Relaxed structures from a DFT study of Er on Ta's site in Ta3N5 (Cmcm)

They can include metastable forms and reference structures, such as a clean host or a free molecule. Learned potentials proposed many of the starting structures, and made any amorphous part.

A periodic cell (ErN50Ta29), relaxed in HSE06 with forces of up to 0.54 eV/Å left:
80
Lattice="0 -10.2616 0 0 0 10.2984 -9.6807 -5.1308 0" pbc="T T T"
N -9.679 -12.239 0.605
Ta -7.75 -11.655 0.613
Ta -3.883 -11.618 0.584
Ta -5.783 -6.485 0.583
Ta -1.917 -6.521 0.615
N -5.792 -12.249 0.712
N -3.881 -7.118 0.706
N -9.672 -15.102 0.844
N -7.704 -7.128 0.779
Ta -9.673 -6.717 0.76
N -1.967 -1.991 0.778
N -7.717 -9.79 1.201
N -3.851 -9.774 1.197
N -1.953 -4.656 1.201
N -5.832 -4.643 1.197
N -7.659 -12.57 2.555
Er -0.004 -8.452 2.554
Ta -7.613 -8.304 2.554
Ta -3.851 -8.234 2.555
N -9.677 -7.615 2.559
N -5.769 -7.571 2.554
N -2.025 -7.429 2.554
Ta -2.07 -3.173 2.554
Ta -5.837 -3.105 2.555
N -3.905 -2.449 2.554
N -7.713 -9.789 3.914
N -3.847 -9.773 3.912
N -1.95 -4.655 3.915
N -5.827 -4.644 3.917
N -9.671 -15.1 4.261
N -7.706 -7.129 4.33
N -1.969 -1.991 4.333
N -5.791 -12.248 4.396
N -3.883 -7.12 4.401
Ta -9.676 -6.714 4.361
N -9.679 -12.238 4.503
Ta -7.751 -11.657 4.5
Ta -3.884 -11.615 4.532
Ta -5.787 -6.486 4.532
Ta -1.918 -6.521 4.493
Ta -7.7 -8.895 5.742
Ta -3.861 -8.877 5.748
Ta -1.972 -3.76 5.745
Ta -0.001 -8.823 5.824
N -9.672 -8.176 5.844
Ta -5.815 -3.746 5.754
N -7.715 -13.382 5.923
N -5.804 -8.287 5.903
N -1.953 -8.256 5.928
N -3.864 -3.155 5.901
N -7.717 -10.712 6.352
N -3.857 -10.742 6.351
N -5.816 -5.61 6.351
N -1.964 -5.579 6.35
N -9.67 -5.373 6.966
N -5.772 -12.945 7.707
N -9.673 -12.789 7.704
Ta -3.851 -12.275 7.707
Ta -7.707 -12.224 7.706
N -7.738 -7.889 7.707
N -3.893 -7.809 7.705
Ta -9.663 -7.231 7.705
Ta -5.8 -7.147 7.705
Ta -1.947 -7.089 7.705
N -1.928 -2.754 7.706
N -9.673 -5.371 8.426
N -7.712 -10.711 9.058
N -3.853 -10.741 9.06
N -5.811 -5.612 9.057
N -1.959 -5.578 9.057
N -7.717 -13.385 9.488
N -5.805 -8.288 9.51
N -1.952 -8.256 9.482
N -3.865 -3.157 9.513
Ta -0.002 -8.824 9.58
N -9.674 -8.17 9.569
Ta -7.702 -8.891 9.664
Ta -3.863 -8.874 9.657
Ta -1.976 -3.76 9.663
Ta -5.817 -3.748 9.653

A periodic cell (ErN50Ta29, charge -2), relaxed in HSE06 with forces of up to 0.32 eV/Å left:
80
Lattice="0 -10.2616 0 0 0 10.2984 -9.6807 -5.1308 0" pbc="T T T"
Ta -7.75 -11.639 0.623
Ta -3.86 -11.624 0.608
N 0 -7.026 0.608
Ta -9.678 -6.537 0.567
Ta -5.813 -6.494 0.61
Ta -1.925 -6.512 0.627
N -5.778 -12.249 0.721
N -3.904 -7.119 0.714
N -7.741 -7.124 0.752
N -1.938 -1.987 0.756
N -9.677 -14.994 1.077
N -7.732 -9.777 1.216
N -3.864 -9.77 1.22
N -5.821 -4.64 1.22
N -1.957 -4.646 1.213
N -7.61 -12.517 2.574
Ta -7.763 -8.252 2.571
Er -0.007 -8.255 2.571
Ta -3.898 -8.208 2.572
N -5.819 -7.527 2.572
N -2.082 -7.381 2.569
Ta -5.796 -3.073 2.571
Ta -1.936 -3.121 2.57
N -0.001 -2.481 2.572
N -3.862 -2.402 2.571
N -7.724 -9.777 3.932
N -3.86 -9.771 3.926
N -5.818 -4.639 3.927
N -1.955 -4.646 3.932
N -9.67 -14.993 4.067
N -5.778 -12.248 4.422
N -7.742 -7.123 4.389
N -3.905 -7.12 4.428
N -1.939 -1.988 4.387
Ta -7.752 -11.642 4.523
Ta -3.862 -11.624 4.54
N -0.002 -7.028 4.535
Ta -5.816 -6.493 4.538
Ta -1.928 -6.508 4.523
Ta -9.679 -6.536 4.583
Ta -7.732 -8.909 5.766
Ta -3.873 -8.88 5.761
Ta 0 -8.929 5.78
Ta -5.806 -3.752 5.761
Ta -1.947 -3.776 5.768
N -7.732 -13.428 5.926
N -9.677 -8.335 5.922
N -5.808 -8.286 5.926
N -1.94 -8.3 5.929
N -3.865 -3.153 5.922
N -7.696 -10.737 6.381
N -3.869 -10.739 6.367
N -5.81 -5.609 6.368
N -1.985 -5.606 6.378
N -0.004 -0.523 6.426
N -5.794 -12.958 7.722
N -9.675 -12.914 7.723
Ta -7.729 -12.272 7.723
Ta -3.856 -12.277 7.723
N -7.732 -7.837 7.724
N -3.878 -7.827 7.723
Ta -9.668 -7.188 7.724
Ta -5.8 -7.147 7.724
Ta -1.921 -7.142 7.724
N -1.942 -2.708 7.721
N -9.678 -5.653 9.02
N -7.686 -10.738 9.063
N -3.865 -10.74 9.074
N -5.806 -5.609 9.075
N -1.983 -5.607 9.06
N -7.733 -13.43 9.519
N -9.679 -8.339 9.524
N -5.81 -8.287 9.521
N -1.941 -8.299 9.517
N -3.866 -3.153 9.523
Ta -7.737 -8.907 9.675
Ta -3.878 -8.88 9.678
Ta -0.001 -8.927 9.659
Ta -5.808 -3.751 9.681
Ta -1.948 -3.778 9.674

A periodic cell (ErN50Ta29, charge +4), relaxed in DD-RSH-CAM with forces of up to 0.39 eV/Å left:
80
Lattice="0 -10.2616 0 0 0 10.2984 -9.6807 -5.1308 0" pbc="T T T"
Ta -2.005 -6.407 0.541
Ta -0.058 -1.443 0.544
Ta -3.863 -11.594 0.588
Ta -5.817 -6.486 0.57
N -5.79 -12.212 0.735
Ta -7.696 -11.691 0.735
N -1.98 -2.006 0.696
N -7.759 -6.934 0.916
N -3.834 -7.048 0.96
N -0.046 -9.855 1.091
N -7.755 -9.776 1.189
N -3.895 -9.762 1.184
N -5.939 -4.623 1.241
N -2.083 -4.592 1.198
N -0.129 -6.824 1.379
N -0.697 -6.885 2.537
N -7.563 -12.707 2.574
Ta -7.877 -8.333 2.571
Ta -4.155 -8.304 2.569
N -5.915 -7.755 2.571
Er -8.084 -4.815 2.588
Ta -1.983 -3.116 2.575
Ta -5.664 -3.034 2.574
N -0.081 -2.46 2.573
N -3.824 -2.263 2.574
N -0.166 -6.787 3.703
N -5.932 -4.617 3.906
N -7.741 -9.767 3.967
N -3.874 -9.754 3.968
N -2.076 -4.59 3.955
N -0.066 -9.85 4.063
N -3.841 -7.042 4.191
N -7.761 -6.907 4.21
N -5.795 -12.2 4.408
Ta -7.703 -11.691 4.392
N -1.982 -2.006 4.452
Ta -3.864 -11.588 4.561
Ta -5.822 -6.483 4.581
Ta -2.023 -6.399 4.619
Ta -0.061 -1.44 4.606
N -7.874 -13.334 5.759
Ta -7.743 -8.972 5.806
Ta -0.058 -9.046 5.809
Ta -3.866 -8.895 5.784
Ta -5.887 -3.714 5.782
Ta -2.004 -3.688 5.786
N -9.674 -8.322 5.913
N -5.804 -8.234 5.869
N -1.909 -8.218 5.851
N -3.954 -3.127 5.943
N -7.816 -10.766 6.36
N -3.884 -10.705 6.399
N -5.824 -5.586 6.358
N -1.974 -5.591 6.375
N -0.036 -0.557 6.447
N -5.938 -12.998 7.721
Ta -3.925 -12.279 7.725
Ta -7.848 -12.244 7.725
N -7.708 -7.852 7.728
N -0.03 -7.856 7.726
N -3.86 -7.828 7.725
Ta -9.658 -7.239 7.727
Ta -5.798 -7.137 7.724
Ta -1.917 -7.147 7.728
N -1.989 -2.698 7.723
N -3.875 -10.708 9.046
N -0.048 -0.554 9.002
N -7.788 -10.764 9.088
N -5.818 -5.591 9.088
N -1.95 -5.595 9.079
N -9.676 -8.324 9.535
N -3.952 -3.134 9.502
Ta -0.059 -9.043 9.649
N -5.802 -8.237 9.58
N -1.915 -8.226 9.6
N -7.868 -13.34 9.675
Ta -7.738 -8.962 9.651
Ta -3.865 -8.898 9.664
Ta -5.886 -3.719 9.663
Ta -2.005 -3.694 9.667

A periodic cell (ErN50Ta29, charge +3, net moment 1 μB), relaxed in DD-RSH-CAM with forces of up to 0.10 eV/Å left:
80
Lattice="0 -10.2616 0 0 0 10.2984 -9.6807 -5.1308 0" pbc="T T T"
N -0.004 -7.198 0.55
Ta -9.677 -6.836 0.486
Ta -7.683 -11.647 0.614
Ta -3.858 -11.606 0.632
Ta -5.815 -6.48 0.627
Ta -1.991 -6.516 0.619
N -5.777 -12.239 0.714
N -3.904 -7.12 0.713
N -7.737 -7.099 0.8
N -1.942 -1.973 0.793
N -7.724 -9.791 1.189
N -3.856 -9.756 1.226
N -1.961 -4.659 1.188
N -5.827 -4.625 1.221
N -9.679 -5.166 1.988
N -7.619 -12.471 2.572
Ta -7.735 -8.301 2.571
Ta -3.91 -8.205 2.574
Er -0.004 -8.063 2.574
N -5.8 -7.535 2.573
N -2.07 -7.318 2.574
Ta -1.96 -3.172 2.571
Ta -5.783 -3.075 2.573
N -0.003 -2.66 2.572
N -3.882 -2.409 2.571
N -9.676 -5.173 3.143
N -3.846 -9.756 3.923
N -5.828 -4.624 3.926
N -7.714 -9.792 3.959
N -1.959 -4.658 3.96
N -7.737 -7.1 4.346
N -5.777 -12.241 4.43
N -3.906 -7.12 4.432
N -1.943 -1.975 4.352
Ta -7.686 -11.649 4.537
Ta -3.857 -11.607 4.517
Ta -5.818 -6.477 4.523
Ta -1.993 -6.514 4.53
N -0.005 -7.198 4.599
Ta -9.677 -6.832 4.653
Ta -7.687 -8.923 5.782
Ta -3.907 -8.879 5.75
Ta -5.774 -3.751 5.751
Ta -2 -3.788 5.785
N -9.677 -8.293 5.927
N -5.832 -8.269 5.933
N -3.848 -3.141 5.929
N -7.704 -13.426 5.967
Ta -0.004 -8.681 6.021
N -1.971 -8.296 5.969
N -9.678 -5.544 6.186
N -7.664 -10.728 6.386
N -3.868 -10.726 6.351
N -5.806 -5.596 6.355
N -2.036 -5.597 6.386
N -5.724 -12.897 7.723
Ta -7.542 -12.22 7.725
Ta -3.797 -12.198 7.724
N -3.947 -7.779 7.725
N -7.804 -7.739 7.725
N 0 -7.708 7.724
Ta -5.86 -7.075 7.723
Ta -2.122 -7.084 7.724
Ta -9.666 -6.965 7.724
N -1.868 -2.61 7.723
N -7.647 -10.728 9.057
N -3.857 -10.727 9.092
N -5.805 -5.596 9.09
N -2.034 -5.597 9.059
N -9.678 -5.541 9.255
Ta -0.006 -8.679 9.425
N -7.705 -13.426 9.481
N -9.678 -8.299 9.516
N -5.833 -8.27 9.516
N -1.973 -8.296 9.48
N -3.849 -3.142 9.518
Ta -7.687 -8.924 9.661
Ta -3.91 -8.88 9.693
Ta -5.776 -3.752 9.693
Ta -2.002 -3.789 9.659

A periodic cell (ErN50Ta29, charge +2), relaxed in DD-RSH-CAM:
80
Lattice="0 -10.2616 0 0 0 10.2984 -9.6807 -5.1308 0" pbc="T T T"
Ta -7.698 -11.643 0.637
Ta -3.877 -11.611 0.581
N 0 -7.098 0.627
Ta -5.789 -6.48 0.58
Ta -1.968 -6.508 0.642
N -5.786 -12.25 0.711
N -3.886 -7.123 0.704
N -9.676 -15.112 0.76
N -7.702 -7.137 0.776
Ta -9.671 -6.733 0.774
N -1.969 -2.001 0.778
N -7.685 -9.795 1.209
N -3.857 -9.774 1.195
N -1.985 -4.661 1.209
N -5.828 -4.643 1.193
N -7.665 -12.595 2.555
Er -0.005 -8.515 2.557
Ta -7.594 -8.292 2.553
Ta -3.854 -8.254 2.556
N -9.676 -7.617 2.555
N -5.764 -7.566 2.553
N -2.021 -7.453 2.554
Ta -2.089 -3.156 2.553
Ta -5.835 -3.125 2.555
N -3.913 -2.446 2.553
N -7.681 -9.794 3.902
N -3.853 -9.775 3.915
N -1.974 -4.66 3.904
N -5.822 -4.644 3.919
N -7.704 -7.139 4.331
Ta -9.674 -6.733 4.34
N -1.97 -2.001 4.33
N -9.674 -15.113 4.356
N -5.787 -12.249 4.396
N -3.887 -7.123 4.402
Ta -7.7 -11.641 4.477
Ta -3.879 -11.613 4.532
N 0 -7.1 4.484
Ta -5.793 -6.481 4.533
Ta -1.968 -6.507 4.47
Ta -7.686 -8.901 5.728
Ta -3.872 -8.881 5.747
Ta -1.986 -3.768 5.727
Ta -0.001 -8.614 5.751
N -9.672 -8.193 5.827
Ta -5.805 -3.752 5.755
N -7.705 -13.397 5.936
N -5.805 -8.283 5.908
N -1.964 -8.272 5.942
N -3.864 -3.155 5.904
N -7.708 -10.719 6.337
N -3.849 -10.743 6.349
N -1.975 -5.585 6.337
N -5.825 -5.612 6.352
N -9.672 -5.363 7.099
N -5.769 -12.927 7.706
N -9.673 -12.798 7.706
Ta -3.861 -12.273 7.705
Ta -7.681 -12.212 7.707
N -7.747 -7.9 7.705
N -3.896 -7.797 7.706
Ta -9.667 -7.365 7.705
Ta -5.788 -7.146 7.704
Ta -1.974 -7.077 7.706
N -1.919 -2.747 7.705
N -9.659 -5.365 8.317
N -7.7 -10.718 9.071
N -3.847 -10.744 9.057
N -5.817 -5.614 9.054
N -1.97 -5.586 9.07
N -7.705 -13.4 9.474
N -5.806 -8.282 9.503
N -1.964 -8.274 9.467
N -3.864 -3.156 9.507
N -9.674 -8.192 9.583
Ta -7.688 -8.9 9.677
Ta -3.874 -8.882 9.658
Ta -0.002 -8.615 9.663
Ta -5.806 -3.755 9.65
Ta -1.99 -3.769 9.681

A periodic cell (ErN50Ta29, charge +1, net moment 1 μB), relaxed in DD-RSH-CAM with forces of up to 0.46 eV/Å left:
80
Lattice="0 -10.2616 0 0 0 10.2984 -9.6807 -5.1308 0" pbc="T T T"
N -9.678 -12.251 0.612
Ta -7.725 -11.648 0.625
Ta -3.88 -11.615 0.583
Ta -5.784 -6.486 0.583
Ta -1.937 -6.515 0.628
N -5.791 -12.249 0.712
N -3.879 -7.123 0.707
N -9.673 -15.106 0.806
N -7.699 -7.135 0.779
Ta -9.671 -6.724 0.769
N -1.97 -1.997 0.78
N -7.703 -9.795 1.206
N -3.85 -9.775 1.196
N -1.967 -4.662 1.204
N -5.833 -4.645 1.192
N -7.666 -12.589 2.555
Er -0.002 -8.49 2.555
Ta -7.598 -8.301 2.554
Ta -3.849 -8.247 2.557
N -9.675 -7.617 2.556
N -5.762 -7.573 2.554
N -2.016 -7.446 2.555
Ta -2.082 -3.166 2.552
Ta -5.837 -3.118 2.554
N -3.912 -2.453 2.552
N -7.699 -9.795 3.907
N -3.845 -9.776 3.917
N -1.958 -4.66 3.908
N -5.828 -4.645 3.919
N -9.673 -15.104 4.307
N -7.7 -7.136 4.329
Ta -9.672 -6.722 4.345
N -1.971 -1.999 4.328
N -5.791 -12.25 4.394
N -3.881 -7.121 4.402
N -9.68 -12.252 4.498
Ta -7.727 -11.648 4.489
Ta -3.881 -11.618 4.53
Ta -5.787 -6.485 4.532
Ta -1.939 -6.511 4.483
Ta -7.698 -8.895 5.738
Ta -3.869 -8.876 5.748
Ta -1.977 -3.763 5.738
Ta -0.002 -8.709 5.789
N -9.674 -8.17 5.831
Ta -5.809 -3.749 5.754
N -7.709 -13.387 5.93
N -5.807 -8.285 5.907
N -1.961 -8.259 5.936
N -3.864 -3.156 5.903
N -7.714 -10.715 6.343
N -3.855 -10.741 6.346
N -1.97 -5.582 6.344
N -5.819 -5.611 6.351
N -9.673 -5.362 7.038
N -5.771 -12.934 7.705
N -9.675 -12.799 7.705
Ta -3.856 -12.271 7.705
Ta -7.691 -12.213 7.707
N -7.744 -7.9 7.706
N -3.897 -7.801 7.707
Ta -9.668 -7.283 7.705
Ta -5.797 -7.144 7.705
Ta -1.966 -7.079 7.707
N -1.926 -2.754 7.705
N -9.668 -5.364 8.373
N -7.705 -10.715 9.065
N -3.852 -10.743 9.059
N -5.812 -5.612 9.058
N -1.965 -5.581 9.065
N -7.71 -13.39 9.48
N -5.807 -8.286 9.505
N -1.962 -8.262 9.474
N -3.864 -3.157 9.508
Ta -0.004 -8.711 9.622
N -9.674 -8.169 9.579
Ta -7.698 -8.893 9.667
Ta -3.872 -8.878 9.658
Ta -1.98 -3.761 9.669
Ta -5.811 -3.749 9.651

A periodic cell (ErN50Ta29), relaxed in DD-RSH-CAM with forces of up to 0.67 eV/Å left:
80
Lattice="0 -10.2616 0 0 0 10.2984 -9.6807 -5.1308 0" pbc="T T T"
N -9.679 -12.24 0.604
Ta -7.749 -11.656 0.614
Ta -3.883 -11.618 0.585
Ta -5.782 -6.485 0.583
Ta -1.917 -6.521 0.616
N -5.791 -12.25 0.713
N -3.882 -7.119 0.706
N -9.671 -15.108 0.835
N -7.703 -7.13 0.781
Ta -9.672 -6.722 0.762
N -1.968 -1.992 0.779
N -7.715 -9.791 1.201
N -3.851 -9.774 1.196
N -1.955 -4.657 1.2
N -5.833 -4.644 1.196
N -7.657 -12.57 2.555
Er -0.004 -8.461 2.554
Ta -7.609 -8.307 2.554
Ta -3.851 -8.237 2.555
N -9.677 -7.618 2.559
N -5.768 -7.572 2.554
N -2.027 -7.428 2.554
Ta -2.073 -3.176 2.554
Ta -5.837 -3.108 2.555
N -3.906 -2.45 2.554
N -7.711 -9.791 3.915
N -3.846 -9.773 3.913
N -1.951 -4.657 3.916
N -5.827 -4.645 3.918
N -9.67 -15.105 4.27
N -7.705 -7.131 4.328
N -1.97 -1.993 4.331
N -5.79 -12.249 4.396
N -3.884 -7.121 4.401
Ta -9.675 -6.719 4.359
N -9.68 -12.239 4.504
Ta -7.75 -11.658 4.499
Ta -3.884 -11.615 4.532
Ta -5.786 -6.486 4.532
Ta -1.918 -6.521 4.492
Ta -7.699 -8.894 5.743
Ta -3.861 -8.876 5.749
Ta -1.973 -3.76 5.747
Ta -0.002 -8.821 5.826
N -9.672 -8.174 5.844
Ta -5.816 -3.745 5.755
N -7.715 -13.38 5.925
N -5.803 -8.286 5.905
N -1.953 -8.255 5.929
N -3.865 -3.153 5.902
N -1.966 -5.578 6.35
N -7.716 -10.711 6.352
N -3.857 -10.741 6.351
N -5.816 -5.609 6.351
N -9.67 -5.371 6.967
N -5.771 -12.942 7.707
N -9.673 -12.786 7.704
Ta -3.851 -12.272 7.708
Ta -7.705 -12.221 7.706
N -7.738 -7.888 7.707
N -3.894 -7.807 7.705
Ta -9.663 -7.227 7.705
Ta -5.799 -7.144 7.705
Ta -1.948 -7.085 7.705
N -1.927 -2.753 7.706
N -9.673 -5.369 8.425
N -7.711 -10.71 9.059
N -3.852 -10.74 9.06
N -5.811 -5.611 9.057
N -1.96 -5.577 9.057
N -7.716 -13.383 9.486
N -5.805 -8.286 9.508
N -1.953 -8.255 9.48
N -3.865 -3.156 9.511
Ta -0.003 -8.822 9.577
N -9.674 -8.167 9.569
Ta -7.701 -8.89 9.663
Ta -3.863 -8.873 9.656
Ta -1.977 -3.759 9.662
Ta -5.818 -3.748 9.651

A periodic cell (ErN50Ta29, charge -2), relaxed in DD-RSH-CAM:
80
Lattice="0 -10.2616 0 0 0 10.2984 -9.6807 -5.1308 0" pbc="T T T"
Ta -7.748 -11.638 0.624
Ta -3.86 -11.622 0.609
N -0.001 -7.028 0.613
Ta -9.677 -6.536 0.566
Ta -5.812 -6.492 0.61
Ta -1.928 -6.508 0.626
N -5.777 -12.252 0.722
N -3.905 -7.122 0.714
N -7.742 -7.124 0.754
N -1.938 -1.988 0.757
N -9.678 -14.99 1.076
N -7.734 -9.779 1.215
N -3.862 -9.77 1.22
N -5.823 -4.639 1.22
N -1.955 -4.646 1.213
N -7.613 -12.518 2.574
Ta -7.764 -8.254 2.57
Er -0.006 -8.265 2.573
Ta -3.899 -8.21 2.571
N -5.819 -7.527 2.571
N -2.078 -7.38 2.57
Ta -5.796 -3.076 2.572
Ta -1.937 -3.121 2.57
N -0.001 -2.486 2.571
N -3.863 -2.402 2.571
N -7.726 -9.779 3.931
N -3.858 -9.77 3.925
N -5.82 -4.64 3.927
N -1.953 -4.646 3.932
N -9.67 -14.992 4.072
N -5.777 -12.251 4.421
N -7.742 -7.124 4.386
N -3.906 -7.123 4.428
N -1.939 -1.99 4.386
Ta -7.75 -11.638 4.524
Ta -3.863 -11.622 4.54
N -0.003 -7.029 4.53
Ta -5.815 -6.492 4.537
Ta -1.931 -6.504 4.524
Ta -9.679 -6.54 4.582
Ta -7.732 -8.91 5.766
Ta -3.875 -8.881 5.761
Ta 0 -8.928 5.787
Ta -5.805 -3.752 5.761
Ta -1.948 -3.778 5.769
N -7.733 -13.426 5.927
N -9.677 -8.336 5.923
N -5.81 -8.285 5.927
N -1.939 -8.298 5.929
N -3.865 -3.151 5.923
N -7.695 -10.737 6.381
N -3.868 -10.739 6.367
N -5.811 -5.609 6.367
N -1.986 -5.606 6.38
N -0.004 -0.522 6.425
N -5.792 -12.957 7.722
N -9.675 -12.907 7.724
Ta -7.725 -12.271 7.723
Ta -3.854 -12.275 7.724
N -7.732 -7.837 7.724
N -3.878 -7.827 7.723
Ta -9.667 -7.186 7.722
Ta -5.799 -7.145 7.723
Ta -1.923 -7.14 7.725
N -1.941 -2.707 7.722
N -9.677 -5.654 9.017
N -7.686 -10.739 9.064
N -3.864 -10.739 9.075
N -5.808 -5.609 9.075
N -1.983 -5.606 9.06
N -7.734 -13.429 9.519
N -9.679 -8.337 9.523
N -5.81 -8.286 9.52
N -1.94 -8.297 9.517
N -3.866 -3.152 9.522
Ta -7.736 -8.907 9.674
Ta -3.878 -8.88 9.678
Ta -0.002 -8.93 9.653
Ta -5.809 -3.752 9.681
Ta -1.95 -3.779 9.673
